First-principles data

formula; space group; system; experimental value; theory; remark; result
Ga6AlP5As2; #8; neutral As-site vacancy (V(As)) (site 2 of 2), supercell of 42 atoms; -; optPBE-vdW; -; "computed widest gap near the Fermi level 0.767 eV; computed gap between filled and empty levels 0.040 eV"
In3Ga2N5; Cm; neutral In vacancy (site 1 of 3), 30-atom cell; -; HSE12s; doubtful; "computed widest gap near the Fermi level 0.596 eV; computed gap between filled and empty levels 0.596 eV"
β-copper(II) orthovanadate; -; W replacing vanadium (W(V)), on 1 of 4 sublattice sites; undoped Cu3V2O8 (P-1): band gap = 2.18 eV (powder, diffuse reflectance); HISS; "not the ground state; doubtful"; computed widest gap near the Fermi level 0.985 eV
Hg3AsS4Cl; #186; -; optical gap = 2.41 eV (taken as an indirect gap, at room temperature, from a Tauc plot of absorption, on a single crystal); DFT (LDA); -; "computed widest gap near the Fermi level 1.500 eV; computed gap between filled and empty levels 1.500 eV"
wurtzite-stannite Ag2HgSnSe4; -; -; -; HSEsol; doubtful; "computed widest gap near the Fermi level 0.336 eV; computed gap between filled and empty levels 0.336 eV"
2H-copper aluminum dioxide; #194; -; -; MVS; -; "computed widest gap near the Fermi level 2.366 eV; computed gap between filled and empty levels 2.366 eV"
HHgOF; #19; -; -; r²SCAN+D3(BJ); -; "computed widest gap near the Fermi level 1.654 eV; computed gap between filled and empty levels 1.654 eV"
Ba2BiNbO6; #146; -; Ba2BiNbO6 (double perovskite, R-3): band gap = 2.8 eV (film, 300 K, UV-vis-NIR absorption); DSH; -; "computed widest gap near the Fermi level 4.830 eV; computed gap between filled and empty levels 4.830 eV"
K4ZnSb2; #166; -; -; r²SCAN0; -; "computed widest gap near the Fermi level 2.373 eV; computed gap between filled and empty levels 2.373 eV"
RbKAuP; #38; Sn replacing P (Sn(P)) (4-fold site), on 1 of 8 sublattice sites; -; HISS; -; "computed widest gap near the Fermi level 0.749 eV; computed gap between filled and empty levels 0.646 eV; net spin moment of the cell 1 μB; largest spin moment on one atom 0.185 μB"
SnZnO2; #2; -; -; DFT-HSE06; -; "computed widest gap near the Fermi level 2.494 eV; computed gap between filled and empty levels 2.494 eV"
LiMoS2; #2; N replacing S (N(S)) (site 3 of 4), on 1 of 24 sublattice sites; -; DFT-PBEsol; doubtful; computed widest gap near the Fermi level 0.448 eV
SnSb2Te4; #166; Au replacing Sn (Au(Sn)), on 1 of 4 sublattice sites; -; TPSS; -; "computed widest gap near the Fermi level 0.268 eV; computed gap between filled and empty levels 0.000 eV"
SiO2; P6322; -; SiO2 (quartz, P3121): band gap = 9.0 eV (approximate); r²SCAN+rVV10; -; "computed widest gap near the Fermi level 5.989 eV; computed gap between filled and empty levels 5.989 eV"
InNH5OF4; #2; neutral F-site vacancy (V(F)) (site 1 of 4), supercell of 24 atoms; -; PBEsol+SOC; -; "computed widest gap near the Fermi level 2.793 eV; computed gap between filled and empty levels 0.000 eV"
HgZn2S3; #160; Al replacing Zn (Al(Zn)) (site 1 of 2), on 1 of 8 sublattice sites; -; optB88-vdW; -; "computed widest gap near the Fermi level 0.548 eV; computed gap between filled and empty levels 0.000 eV"
Ga5AlAs4Sb2; #25; -; -; DFT-HSE06; -; "computed widest gap near the Fermi level 0.996 eV; computed gap between filled and empty levels 0.996 eV"
germanium(IV) oxide; #46; Bi replacing Ge (Bi(Ge)), on 1 of 12 sublattice sites; undoped GeO2 (rutile, P42/mnm): band gap = 4.68 eV; DD-r²SCANH; doubtful; computed widest gap near the Fermi level 4.681 eV
K2HfH6; P-62m; Rb atom occupying a K lattice site, doped with 16.7% rubidium; -; DD-PBE0; -; "computed widest gap near the Fermi level 5.815 eV; computed gap between filled and empty levels 5.815 eV"
barium gallate; #40; neutral Ba-site vacancy (V(Ba)), supercell of 42 atoms; -; SCAN+rVV10; -; "computed widest gap near the Fermi level 2.922 eV; computed gap between filled and empty levels 0.632 eV"
MgZn4O5; #160; N replacing O (N(O)) (site 4 of 5), doped with 6.67% nitrogen; Mg0.2Zn0.8O (wurtzite, P63mc): band gap = 3.58 eV (film, 300 K, UV-Vis transmittance and reflectance); DD-RSH-CAM; doubtful; "computed widest gap near the Fermi level 2.859 eV; net spin moment of the cell 1 μB; largest spin moment on one atom 0.574 μB"
AgAuGa2Se4; I-4; Na substituting for Ag, 1 in 5; -; DFT-r2SCAN; -; "computed widest gap near the Fermi level 0.487 eV; computed gap between filled and empty levels 0.487 eV"
CdSiPAs; #9; -; -; rev-vdW-DF2; -; "computed widest gap near the Fermi level 1.151 eV; computed gap between filled and empty levels 1.151 eV"
K2FeC4O4; #70; neutral C self-interstitial (C(i)), supercell of 44 atoms; -; DFT (LDA); -; "computed widest gap near the Fermi level 1.645 eV; computed gap between filled and empty levels 1.645 eV"